First-principles data

Formula & Space group & System & Theory & Remark & Result & experiment \\
\hline
VPd & Pmma & - & WC & - & density of electronic states g(E) within roughly 0.2 eV on either side of the Fermi level 1.222 states/eV per atom; avg. Fermi velocity vF 2.746 10⁵ m/s & - \\
TaNiCuAl & F-43m & - & LDA & - & density of electronic states g(E) within roughly 0.2 eV on either side of the Fermi level 0.472 states/eV per atom; avg. Fermi velocity vF 4.492 10⁵ m/s & - \\
Ti3NbCu2 & P4/mmm & - & PBEsol & - & density of electronic states g(E) within roughly 0.2 eV on either side of the Fermi level 1.481 states/eV per atom; c11 148.4 GPa; c12 151.9 GPa; c13 130.0 GPa; c33 133.3 GPa; c44 61.51 GPa & - \\
CaIrRuSi2 & I-4m2 & - & revTPSS & - & density of electronic states g(E) within roughly 0.2 eV on either side of the Fermi level 0.504 states/eV per atom & - \\
IrB & Cmcm & - & PBEsol & - & density of electronic states g(E) within roughly 0.2 eV on either side of the Fermi level 0.197 states/eV per atom; avg. Fermi velocity vF 5.901 10⁵ m/s & - \\
Pd8SnGe & C2/m & - & HSE06 & - & density of electronic states g(E) within roughly 0.2 eV on either side of the Fermi level 0.297 states/eV per atom & - \\
CaO2 & I41/amd & - & PBEsol & doubtful & density of electronic states g(E) within roughly 0.2 eV on either side of the Fermi level 0.283 states/eV per atom & - \\
WRu2Ga & Fm-3m & - & r2SCAN & - & density of electronic states g(E) within roughly 0.2 eV on either side of the Fermi level 1.334 states/eV per atom; avg. Fermi velocity vF 2.186 10⁵ m/s; isotropically averaged Drude plasma energy 3.891 eV; orientationally averaged ρλ figure of merit 8.328 10⁻¹⁶ Ω m² & - \\
In3BN2P2 & P-4m2 & +1.5% biaxial strain in the (001) plane, other dimensions held & TM & - & density of electronic states g(E) within roughly 0.2 eV on either side of the Fermi level 0.117 states/eV per atom; energy difference ΔE with respect to the unstrained lattice 5.111 meV atom⁻¹; mean in-plane stress σ∥ (positive = tensile) 3.437 GPa & - \\
TiPtAl2 & Fm-3m & - & PBEsol+SOC & - & density of electronic states g(E) within roughly 0.2 eV on either side of the Fermi level 0.718 states/eV per atom; largest local spin magnetic moment μ_spin 1.338 Bohr magnetons; highest atom-resolved orbital moment mL in absolute value 0.025 Bohr magnetons & - \\
W2GeSi & Fm-3m & - & LDA & - & density of electronic states g(E) within roughly 0.2 eV on either side of the Fermi level 1.066 states/eV per atom; avg. Fermi velocity vF 4.344 10⁵ m/s & - \\
CuZn2Al & I-4m2 & - & HSE06 & - & density of electronic states g(E) within roughly 0.2 eV on either side of the Fermi level 0.290 states/eV per atom; avg. Fermi velocity vF 12.25 10⁵ m/s; Voigt–Reuss–Hill shear modulus 9.60 GPa; isotropic Young's modulus in the Voigt–Reuss–Hill (VRH) scheme 27.80 GPa; c11 134.9 GPa; c12 57.74 GPa & - \\
TiNbSe4 & P-3m1 & - & optB86b-vdW & - & density of electronic states g(E) within roughly 0.2 eV on either side of the Fermi level 0.525 states/eV per atom & - \\
NiSi & P4/nmm & - & r2SCAN & - & density of electronic states g(E) within roughly 0.2 eV on either side of the Fermi level 0.273 states/eV per atom; avg. Fermi velocity vF 5.943 10⁵ m/s & - \\
beta-ErH2 & Fm-3m & +2% biaxial strain in the (110) plane & r2SCAN & - & density of electronic states g(E) within roughly 0.2 eV on either side of the Fermi level 0.819 states/eV per atom; avg. Fermi velocity vF 1.712 10⁵ m/s; DOS spin polarization near EF -72.98 %; largest local spin magnetic moment μ_spin 2.775 Bohr magnetons; energy difference ΔE with respect to the unstrained lattice -193.6 meV atom⁻¹; mean in-plane stress σ∥ (positive = tensile) 4.099 GPa & unstrained ErH2 (Fm-3m): ordered moment = 2.75 μB (powder, for Er, 166Er Mössbauer hyperfine field) \\
Pt3Au2Cu & P-3m1 & - & PBEsol & - & density of electronic states g(E) within roughly 0.2 eV on either side of the Fermi level 0.553 states/eV per atom; Voigt–Reuss–Hill shear modulus 58.09 GPa; isotropic Young's modulus in the Voigt–Reuss–Hill (VRH) scheme 160.7 GPa; c11 362.0 GPa; c12 179.4 GPa; c13 169.8 GPa & - \\